Simulation summary

| formula | space group | experiment | functional | heat of formation [eV atom⁻¹] |
|---|---|---|---|---|
| Y5Si3H | P63/mcm | - | r2SCAN | -0.8 |
| LaPb$_{3}$ | Pm$\bar{3}$m | formation enthalpy = -229.3 kJ/mol (300 K, direct isoperibol calorimetry) | PBEsol | -0.5 |